DFT results

Compound, Space group, Case, Method, Remark, Net magnetic moment [μB per atom], experimental value
Pd3Cu3V2, "C222, #21", -, r2SCAN, not the ground state, 0.48, -
HfVI6, C2/m, -, HSEsol, -, 0.00, -
Zn3CoN, P4/mmm, -, PBEsol+SOC, -, 0.12, -
Tl2MoNaF6, "Fm-3m, #225", -, PBEsol+SOC, -, 0.30, -
Co2Ni2GeSi, P4mm, -, PBEsol, -, 0.12, -
MoV2TaO6, "R3, #146", -, r2SCAN+rVV10, doubtful, 0.30, -
VTe4, C2/c, -, TM, -, 0.20, -
CsCl-type CoSi, Pm-3m, +4.5% shear strain between [001] and [110], r2SCAN, -, 0.46, -
NiCoTe2O2, "P4mm, #99", -1.2% (001) biaxial strain, TASK, -, 0.52, -
AlNiCo2, "P4/mmm, #123", -3% [110] uniaxial strain, r2SCAN, -, 0.79, -
GeCu2O4, "Fddd, #70", +2% (110) biaxial strain, rMS-RPBEl, -, 0.00, -
MgCo, "Pm-3m, #221", -, WC, -, 0.33, -
MoBaF6, "R-3m, #166", -, HSE06, -, 0.25, -
full-Heusler GaCo2Fe, -, +0.8% (001) biaxial strain, rSCAN, -, 1.30, unstrained GaCo2Fe (Fm-3m): saturation moment per atom 1.292 μB
Co2Gd2SiGe5, "Amm2, #38", -, PBEsol, -, 1.37, -
Cs2Pd2CoS4, Fmmm, -, r2SCAN, -, 0.11, -